Mo6PbS8 (space group R-3) (-1.5% biaxial strain in the (0001) plane) was studied in SevenNet-0 (machine-learned potential), where its volume per atom equals 18.8 A^3/atom. In experiments on unstrained Mo6PbS8 (R-3), the volume is 18.63 Å³/atom (diffraction).